First-principles data

r2SCAN predicts that Sb2Sn2O7 (space group Fd-3m) has an electron effective mass of 0.40 m_0.
SevenNet-l3i5 (machine-learned potential) gives SnGe3Si2N8 (space group Pm) a ΔE_f of -0.28 eV atom⁻¹.
PET-MAD-S 1.6 (machine-learned potential) predicts that InGaAlN3 (space group P3m1) has a ΔE_f of -0.72 eV atom⁻¹.
PBE predicts that CrSb (space group P63/mmc) (in the TiSb lattice) has a mean distance to the closest neighbouring atom of 2.812 Å and an average nearest-neighbor distance at the 8-coordinate Cr site of 2.890 Å.
SevenNet-0+D3(BJ) (machine-learned potential) gives Ag2Nb4O11 (space group C2/m) (remark: without LO-TO splitting) an ω_max(Γ) of 937 cm-1.
r2SCAN gives WO3 (space group Pm-3m) a mass density of 7.036 g/cm3, a mean distance to the closest neighbouring atom of 1.898 Å, a cell length a of 3.796 Å and a minimum nearest-neighbour distance for W of 1.898 Å. As measured, WO3 (Pm-3m) has a = 3.772 Å (powder). As measured, WO3 (P21/c) has a density of 7.16 g/cm³ (specific gravity).
LDA predicts that MgAg (space group R-3m) (ε_biax = -4.5% in the (0001) plane, all other strains zero) has a mean distance to the closest neighbouring atom of 2.792 Å, a smallest first-neighbour distance of silver of 2.792 Å and a maximum distance from Ag to its first-shell neighbors of 2.848 Å.
PBEsol predicts that ScCu2InO4 (space group C2/m) (biaxial ε_∥ = -4.5%, (010) plane) has a total energy per atom referenced to zero strain of 53.36 meV atom⁻¹ and an avg. in-plane stress (+ = tension) of -14.36 GPa.
vdW-DF-C09 predicts that full-Heusler TiNi2In has an electronic density of states near the Fermi level (within about 0.2 eV) of 0.865 states/eV per atom and a mean Fermi velocity ⟨v_F⟩ of 2.907 10⁵ m/s.
MACE-MPA-0 (machine-learned potential) predicts that GaSb (space group Pmmn) has an atomic volume of 24.1 Å3/atom.
r2SCAN predicts that GeSb2SeTe3 (space group Imm2) (under 1 GPa) has a maximum distance from Se to its first-shell neighbors of 2.433 Å and a volumetric strain of -3.155 %.
PBEsol gives SrGa2 (space group P6/mmm) (-3% axial strain in the [1-100] direction) a theoretical VBM–CBM gap of 0.00 eV.
PBEsol gives CoFe (space group Cmmm) a mass density of 8.761 g/cm3, a mean distance to the closest neighbouring atom of 2.410 Å, a cell length a of 2.779 Å, a b of 3.975 Å, a unit-cell parameter c of 3.939 Å and a minimum nearest-neighbour distance for Co of 2.410 Å. As measured, CoFe (wairauite, Pm-3m) has a density of 8.23 g/cm³ (calculated from X-ray cell).
PBEsol predicts that MnCuAlSn (space group P4mm) (+3.6% biaxial strain in the (001) plane) has a cell length a of 3.206 Å, a unit-cell parameter c of 5.862 Å, a mass density of 7.282 g/cm3, a mean distance to the closest neighbouring atom of 2.645 Å, a smallest first-neighbour distance of aluminum of 2.607 Å and a maximum distance from Al to its first-shell neighbors of 2.628 Å.
PET-OMat-S (machine-learned potential) gives CaCu5-type YCu5 (space group P6/mmm) (biaxial ε_∥ = -1.5%, (0001) plane) a total energy per atom referenced to zero strain of 3.803 meV atom⁻¹ and an avg. in-plane stress (+ = tension) of -2.824 GPa.
optB86b-vdW predicts that CoCuSn2 (space group P-3m1) (ε_biax = -2.4% in the (11-20) plane, all other strains zero) has an electronic density of states near the Fermi level (within about 0.2 eV) of 0.603 states/eV per atom, a mean Fermi velocity ⟨v_F⟩ of 5.730 10⁵ m/s, a total energy per atom referenced to zero strain of 16.55 meV atom⁻¹ and an avg. in-plane stress (+ = tension) of -6.518 GPa.